We ran DFT-PBE on Pb2ZrHfO6 (Pmm2) and found that its calculated E_gap is 2.21 eV. We ran WC on cubic perovskite PbSnO3 (Pm-3m, #221) and found that its calculated E_gap is 0.94 eV. Measurements on PbSnO3 (Fd-3m) find a band gap of 2.8 eV (powder, UV-vis diffuse reflectance). We ran HSE03 on Bi2OSBr2 (P-4m2) and found that its calculated E_gap is 1.80 eV. When WTiC2 (P-6m2) is calculated with SCAN, the calculated E_gap is 0.00 eV. When monoclinic ordered ZnGe0.5Si0.5N2 (Pc, #7) (-1.5% biaxial strain in the (010) plane) is calculated with DFT-PBEsol, the calculated E_gap is 2.80 eV. We ran DFT-PBE on rhombohedral ZrSi3N4 (R-3m, #166) and found that its calculated E_gap is 0.00 eV. When NbSe2 (R3m) (on the lattice of NbS2) is calculated with PBE+D3(BJ), the calculated E_gap is 0.00 eV. In experiments on unstrained NbSe2 (P63/mmc), the band gap is 0 eV (a metal, no gap). When hexagonal ordered W0.5Mo0.5SSe (P-6m2, #187) (-0.5% uniaxial strain along [1-100]) is calculated with DFT (LDA), the calculated E_gap is 0.64 eV. Measurements on W0.5Mo0.5SSe (alloy, P63/mmc) find an optical gap of 1.74 eV (nanostructure, UV-Vis absorbance). When rhombohedral perovskite KNbO3 (started as R3m) is calculated with HSE03, the calculated E_gap is 3.52 eV. We ran HSE06@PBE on hexagonal RbCa4AsO3 (P-6m2, #187) (+1.6% uniaxial strain along [0001]) and found that its calculated E_gap is 1.99 eV. When HgSnS2 (P4mm) is calculated with DFT-PBEsol, the calculated E_gap is 0.00 eV. When AlVSi2S2 (P4mm) is calculated with DFT-PBE, the calculated E_gap is 0.00 eV. We ran PBE+D3 on orthorhombic ordered AlP0.25As0.75 (Pmm2, #25) and found that its calculated E_gap is 1.38 eV. When wurtzite BAs (P6_3mc, #186) is calculated with GW (G0W0 from LDA), the calculated E_gap is 1.76 eV. Measurements on BAs (zincblende, F-43m) find a band gap of 1.83 eV (single crystal, UV-Vis transmission). When monoclinic Nb2O5 (niobium oxide) (P2/m, #10) (-3% uniaxial strain along [010], other dimensions held) is calculated with HSE06@PBE, the calculated E_gap is 3.87 eV. As measured, unstrained Nb2O5 (monoclinic, P2/m) has a band gap of 3.1 eV (powder, diffuse reflectance spectroscopy). When tetragonal HfSiO4 (P-42_1m, #113) is calculated with DFT (r2SCAN), the calculated E_gap is 3.71 eV. As measured, HfSiO4 (amorphous) has a band gap of 6.0 eV. When tetragonal Cr-Tl compound Cr2Tl (I4/mmm, #139) (+1.5% biaxial strain in the (001) plane) is calculated with DFT (LDA), the calculated E_gap is 0.00 eV. When cubic YbS (ytterbium sulfide) (Fm-3m, #225) (on the lattice of YbSe) is calculated with HSE06+SOC, the calculated E_gap is 0.95 eV. Measurements on unstrained YbS (Fm-3m) find an optical gap of 0.98 eV (optical spectroscopy). We ran rSCAN on tetragonal Hf-Al compound HfAl (P4/mmm, #123) (on the lattice of TiAl) and found that its calculated E_gap is 0.00 eV. When rock-salt GaP (Fm-3m, #225) is calculated with hybrid DFT (HSE06), the calculated E_gap is 0.00 eV. Measurements on GaP (zincblende, F-43m) find a band gap of 2.25 eV (indirect). We ran HSE06@PBE on rhombohedral ordered SnS1.25Se0.75 (R3m, #160) (-2.25% uniaxial strain along [1-100]) and found that its calculated E_gap is 1.19 eV. Experimentally, unstrained SnS1.25Se0.75 (alloy, P-3m1) has an optical gap of 1.71 eV (300 K, piezoreflectance). We ran DFT (r2SCAN) on orthorhombic Nb3V2CN4 (Amm2, #38) (+4.5% biaxial strain in the (010) plane) and found that its calculated E_gap is 0.00 eV. We ran GW (G0W0 from PBE) on SrAl2TiO6 (R32) (at 7.5 GPa) and found that its calculated E_gap is 3.45 eV. When monoclinic In2Hf2O7 (indium hafnium oxide) (C2/m, #12) is calculated with DFT-PBE, the calculated E_gap is 2.74 eV. When hexagonal Fe3TlTe3 (iron thallium telluride) (P6_3/m, #176) (+2% uniaxial strain along [0001]) is calculated with DFT-PBEsol, the calculated E_gap is 0.00 eV. When monoclinic ordered In0.5Al0.25Ga0.25As (Pm, #6) (+1.5% uniaxial strain along [100]) is calculated with PBE0@PBE, the calculated E_gap is 1.60 eV. We ran hybrid DFT (HSE06) on orthorhombic Ga3PAs2 (Imm2, #44) and found that its calculated E_gap is 1.90 eV. We ran PBEsol0 on trigonal ordered Cd0.25Zn0.75S (P3m1, #156) (+1.6% uniaxial strain along [0001]) and found that its calculated E_gap is 3.08 eV. Measurements on Cd0.25Zn0.75S (alloy, P63mc) find a band gap of 3.2 eV (film, optical absorption). When tetragonal ordered AuI0.5Br0.5 (I4_1md, #109) is calculated with HSE06@PBE, the calculated E_gap is 2.47 eV. We ran DFT-PBE on orthorhombic GaTaO4 (gallium tantalum oxide) (Cmc2_1, #36) (-1% biaxial strain in the (010) plane) and found that its calculated E_gap is 2.34 eV. In experiments on unstrained GaTaO4 (P2/c), the band gap is 4.61 eV (powder, diffuse reflectance). When TiO2-II (Pbcn) is calculated with DFT-PBEsol, the calculated E_gap is 2.62 eV. Experimentally, TiO2 (Pbcn) has a band gap of 3.18 eV (powder, nanostructure, valence-loss EELS and UV-VIS diffuse reflectance). We ran DFT-PBEsol on cubic Ti-Rh compound TiRh (Pm-3m, #221) (on the lattice of FeRh) and found that its calculated E_gap is 0.00 eV. Experiment gives unstrained TiRh (phase not stated) a band gap of 0 eV (a metal, no gap).